Simulation summary

Task: estimate the DFT (PBEsol) result for tetragonal HfTi2InC (hafnium titanium indium carbide) (space group P4/mmm, no. 123) (remark: without LO-TO splitting).
Answer: maximum zone-center phonon frequency (no LO-TO splitting) 638 1/cm

Q: What does DFT-LDA give for monoclinic Zn3PBrI2 (space group Pm, no. 6)?
A: The effective mass of electrons is 0.18 m_0.

Task: estimate the HSE06 hybrid DFT result for orthorhombic Sc2HfN3 (scandium hafnium nitride) (space group Immm, no. 71).
Answer: E_form -2.06 eV atom⁻¹

Task: estimate the r2SCAN meta-GGA result for MoPt2-type VNi2 ((010)-plane biaxial strain: -0.8%).
Answer: lattice constant a 2.483 Å, b-axis length 3.569 Å, c 7.477 Å, D_calc 8.438 g cm⁻³, ⟨dNN⟩ 2.477 Å and shortest center-to-vertex distance in the Ni coordination polyhedron 2.477 Å
In the lab, VNi2 (Immm) shows a = 2.559, b = 3.549, c = 7.641 Å (diffraction, on the paper's own axes).

Task: estimate the DFT-LDA result for wolframite-type GaTaO4 (space group P2/c) (remark: doubtful).
Answer: orientationally averaged effective hole mass (harmonic average) 2.025 m_0

Q: What does MS2 give for full-Heusler TaFe2Al (space group Fm-3m, no. 225) ((110)-plane biaxial strain: +0.8%)?
A: The strain energy Es is 1.151 meV per atom and the direction-averaged in-plane stress σip (positive for tension) is 3.924 GPa.

Task: estimate the SevenNet-l3i5 (machine-learned potential) result for Pb4Hg2Se3Te3 (space group Cm) (remark: doubtful: the cell is unstable against strain in DFT).
Answer: compression modulus 17 GPa

Task: estimate the DFT (PBEsol) result for Zr2CoAl8 (space group P4/mmm).
Answer: lowest optical phonon frequency at Γ (imaginary shown as negative) 118.2 1/cm, phonon resistivity ρph perpendicular to c at T = 300 K 11.48 μΩ cm, ρph(300 K) along c 28.01 μΩ cm, electron-phonon coupling strength λ 0.287 and electronic mean free path ℓ at 300 K 13.01 nm